Computed values

Crystal  Symmetry  System  Functional  Remark  Computed band-gap energy [eV]  measured
rubidium iron gallium fluoride (RbFeGaF6)  #149  +3.6% shear strain between [0001] and [1-100]  LDA+U  doubtful: the cells may differ in a second way, such as a distortion that only some of them made, so their differences needn't come from the stated change  2.69  -
ferroelectric orthorhombic zirconia  -  +4.5% shear strain between [010] and [100]  HSE  -  5.51  unstrained ZrO2 (P21/c): band gap 5.5 eV
calcium copper oxide (CaCu2O3)  #59  +3% uniaxial strain along [100], other dimensions held  HISS  -  0.00  -
WS2  P-6m2  +1.5% biaxial strain in the (0001) plane  LC-ωPBE  -  5.38  WS2 (P-6m2): optical gap 2.01 eV (film, 1 layer, A exciton absorption peak)
TaGeW2Si2  #38  at 10 GPa  HSE  -  0.00  -
CdGa4Bi4Se  R3m  at 2 GPa  PBEsol+D3  -  0.00  -
lanthanum indium aluminum germanide (La6In2AlGe)  #22  -  HSE  -  0.00  -
CaPt2Au4  I4/mmm  -  HISS  -  0.00  -
Ag4Ge2S4TeSe  #8  -2% biaxial strain in the (001) plane  HSE  -  1.41  -
Ti-Nb-Cd compound TiNbCd8  #83  on the lattice of TiNbAu8  GGA-PBEsol  -  0.00  -
Ti-Os-Fe-Al compound TiOsFeAl  #216  -  PBEsol+DMFT  -  0.00  -
rutile-type silica  -  -  LDA  -  5.82  optical gap 8.75 eV (single crystal, 290 K, optical absorption threshold)
RbMgAs  P4/nmm  -  DD-r2SCANH  -  2.22  -
C28Cl14O6  #14  -  r2SCAN+D3(BJ)  -  0.77  -
chlorotrifluoromethane  #36  at 3 GPa  HSE06+D3  -  8.82  -
Fe-Co-Al compound Fe7Co2Al3  #71  Immm order with 67% unlike pairs  HSE  -  0.00  -
V3Al  P4/mmm  -  GGA-PBEsol  -  0.00  V3Al (phase not stated): band gap 0 eV (a metal, no gap)
scandium cobalt ruthenium carbide (Sc4CoRu3C8)  #121  -  HSE  -  0.00  -
sodium calcium phosphide (NaCaP)  #216  -  MS2  -  2.15  -
ordered CaAl1.5Ga2.5  #3  -  HSE  -  0.00  -
Fe-Co-Ni compound FeCo10Ni  #25  at 20 GPa  r²SCAN  -  0.00  -
ordered Hf0.5Zr0.5O2  #6  -  HSE  -  5.29  -
ordered Sn0.5Si1.5O3  #146  R3 order with 54% unlike pairs  HSE  -  1.77  -
ytterbium(II) iodide  #58  +1.8% shear strain between [001] and [100]  HSE  doubtful: two programs disagree under PBEsol; 4f levels left out  4.65  -